Na2MnF6 (space group P-31m, trigonal), collinear AFM, moments changing sign from one (10-10) plane to the next / TM / largest spin moment on one atom 2.684 μB
Co3Fe (space group P63/mmc, hexagonal) / PET-OMat-S (machine-learned potential) / bulk modulus 141 GPa
MoV3S4Se4 (space group P3m1, trigonal) / rev-vdW-DF2 / volume 18 Å³ per atom
ordered MnP0.25As0.75 (space group Pm, monoclinic), ε_[001] = +1.2%, uniaxial / r2SCAN / density of states within about 0.2 eV of the Fermi level 0.521 states/eV per atom / spin polarisation near the Fermi level -10.11 % / largest spin moment on one atom 2.333 μB
Hf4Mo (space group R-3m) / HSE06 / calculated band gap 0.0 eV
Pb3SSe2 (space group C2/m, monoclinic), Immm atomic arrangement / PBEsol / volume 27 Å³ per atom
BNH5F (space group Cmc21, orthorhombic) / HSE06+D3 (remark: doubtful: two programs disagree under rev-vdW-DF2) / lattice constant a 6.943 Å
Pb3Cd2S5 (space group I4/mmm), -1.5% biaxial strain in the (100) plane / HSE06 / calculated band gap 1.0 eV
Ag6In2SnSb (space group P-6m2, hexagonal) / GAM / volume 24 Å³ per atom
BTe (space group Fmm2) / HSEsol / onset of strong absorption (10 per μm) 3.495 eV / reflectance at 589 nm 25.55 % / refractive index at 589 nm 3.044 / extinction coefficient at 589 nm 0.000 / refractive index at 193 nm 2.298 / extinction coefficient at 193 nm 2.573
Cu4Ni (space group I4/mmm, tetragonal) / LDA / density of states within about 0.2 eV of the Fermi level 0.502 states/eV per atom
Mg2SnSiAs4 (space group I-4, tetragonal), -2% equibiaxial strain in (100) / LDA / electron effective mass 0.13 electron masses
RuCo2CuAl4 (space group R-3m, rhombohedral) / r2SCAN / volume 12 Å³ per atom
Na5CuN2 (space group I4/mmm, tetragonal), ε_[001] = +0.5%, uniaxial / WC / volume 23 Å³ per atom
MoSn3S2Se6 (space group P3m1) / rev-vdW-DF2 / volume 24 Å³ per atom
MgCd5S3Te3 (space group P3m1) / MS2 / volume 30 Å³ per atom
scheelite-type RbReO4, +2% equibiaxial strain in (100) / PBEsol0 / calculated band gap 6.4 eV
27H-SiC (space group P3m1, trigonal), ε_[11-20] = +1%, uniaxial / r2SCAN / volume 10 Å³ per atom; vs experiment: unstrained SiC (R3m): volume = 10.33 Å³/atom (diffraction)
TlSbF4 (space group C2, monoclinic) / LDA / calculated band gap 3.9 eV
rocksalt TaC (space group Fm-3m, cubic) / PBEsol / density of states within about 0.2 eV of the Fermi level 0.304 states/eV per atom / mean Fermi velocity 9.812 10⁵ m/s
Cr2Nb2C3 (space group C2/m, monoclinic) / r2SCAN / formation energy -0.4 eV per atom
Sr2Au10AlGa (space group P-4m2, tetragonal), ε_[001] = -2%, uniaxial / r2SCAN (remark: doubtful) / energy relative to the unstrained cell 3.696 meV/atom
BaCuSeF (space group P4/nmm, tetragonal) / GW (G₀W₀@HSE06) / calculated band gap 2.8 eV; vs experiment: band gap = 3.0 eV (P4/nmm, 298 K, bulk, undoped)
TiNBr (space group R-3m, rhombohedral), +0.75% equibiaxial strain in (0001) / r2SCAN+D3(BJ) / electron effective mass 1.29 electron masses